* tetradecafluoropentacene (C2/m, monoclinic): HSE06+D3 average volume per atom 13 Å³ per atom [observed: volume 12.50 Å³/atom (diffraction)]
* CoPd4In5 (P4/mmm, tetragonal): MACE-MPA-0 (machine-learned potential) (remark: without LO-TO splitting) ω_max(Γ) 157 cm-1
* Hf4ZrSe8Te2 (P3m1): SCAN electronic density of states near the Fermi level (within about 0.4 eV) 0.181 states/eV per atom
* La3Ru2Ge3 (C2/m, monoclinic), ε_biax = +2% in the (010) plane, all other strains zero: DFT-r2SCAN theoretical energy band gap 0.0 eV
* C6H18Si2Se (C2/c, monoclinic): HSE06+D3 theoretical energy band gap 5.4 eV
* CClN (I4mm, tetragonal), pressure: 4 GPa: GLLB-SC theoretical energy band gap 7.1 eV
* Ba2AgAuIn (Pmmm, orthorhombic): PET-MAD-S 1.6 (machine-learned potential) average volume per atom 31 Å³ per atom
* thortveitite-type scandium digermanate, pressure: 12 GPa: DFT-r2SCAN (remark: doubtful: two programs disagree under PBEsol) real refractive index (193 nm) 2.601 [observed: Sc2Ge2O7 (C2/m) at ambient pressure: refractive index 1.847]
* Hg2Ge2SeS (Fmm2): PET-OMat-S (machine-learned potential) (remark: doubtful: it relaxed to a cell whose proportions differ from the given one's by over 8%) average volume per atom 28 Å³ per atom
* C26H10N4Se4 (P-1, triclinic): SevenNet-0+D3(BJ) (machine-learned potential) GH 5.07 GPa, Young's modulus (Voigt–Reuss–Hill average) 13.20 GPa, polycrystalline Poisson's ratio ν (Hill average) 0.302
* Na2MgTiS4 (I-42m, tetragonal): DFT-PBEsol mass density 2.516 g/cm³, nearest-neighbor distance averaged over all atoms 2.482 Å, lattice parameter a 7.172 Å, cell parameter along the c axis 6.323 Å, average distance from the Ti site to its 4 nearest neighbors 2.273 Å
* KCdPS4 (I-4, tetragonal): DFT-r2SCAN average volume per atom 30 Å³ per atom
* Hg2SiSe4 (I-42m, tetragonal): DFT-r2SCAN conduction-band effective mass 0.14 m0
* Mo4WAl (C2/m, monoclinic), biaxially strained by -1% in the (001) plane: EAM (force field) average volume per atom 16 Å³ per atom
* Pt2IrNiSi4 (Pm, monoclinic): DFT-r2SCAN average distance from the Ir site to its 10 nearest neighbors 2.607 Å
* manganese disulphide (P63mc, hexagonal): optPBE-vdW formation energy from the elements -0.7 eV atom⁻¹ [observed: MnS2 (hauserite, Pa-3): formation enthalpy -223.8 kJ/mol (298.15 K)]
* Sr4Ca4Mg3Ag (P1, triclinic), pressure: 4 GPa: SCAN+rVV10 theoretical energy band gap 0.0 eV
* CuIn3P2Te2 (P-4m2): DFT-r2SCAN average volume per atom 28 Å³ per atom
* Ta2Re4Mo (C2/m): DFT-r2SCAN formation energy from the elements -0.1 eV atom⁻¹
* CoInAl2 (Cmcm, orthorhombic): DFT-PBEsol formation energy from the elements -0.2 eV atom⁻¹
* TaCoSi (F-43m, cubic): LDA (VWN) harmonic mean of the directional hole effective masses 0.653 m0
* PbMoF6 (P312, trigonal), +3% [0001] uniaxial strain: LAK theoretical energy band gap 0.6 eV
* SbOCl (P4/nmm): HSE06+D3 theoretical energy band gap 2.7 eV
* YAlGeO5 (Pbam, orthorhombic), [100]–[001] shear strain: +3.38%: DFT-r2SCAN conduction-band effective mass 0.49 m0
* stannous sulfide (Imm2, orthorhombic): rev-vdW-DF2 theoretical energy band gap 0.0 eV [observed: SnS (phase not stated): band gap 1.1 eV (indirect, bulk)]
* Ga2B4As3Sb3 (P3m1, trigonal): r2SCAN+rVV10 average volume per atom 19 Å³ per atom
* CdZn3S2Te2 (R3m, rhombohedral): PET-MAD-S 1.6 (machine-learned potential) average volume per atom 25 Å³ per atom
* Cd8S3Se4Te (P4/mmm, tetragonal): DFT (LDA) theoretical energy band gap 0.0 eV
* half-Heusler UPtSn: MACE-MPA-0 (machine-learned potential) bulk modulus K 102 GPa
* In2AlSb3 (I4/mmm, tetragonal): revTPSS electronic density of states near the Fermi level (within about 0.2 eV) 0.585 states/eV per atom
* PbSnS3 (Pm-3m, cubic), pressure: 12 GPa: DFT-PBEsol average volume per atom 21 Å³ per atom
* CdRuGa (Cmcm, orthorhombic): DFT-r2SCAN electronic density of states near the Fermi level (within about 0.2 eV) 0.351 states/eV per atom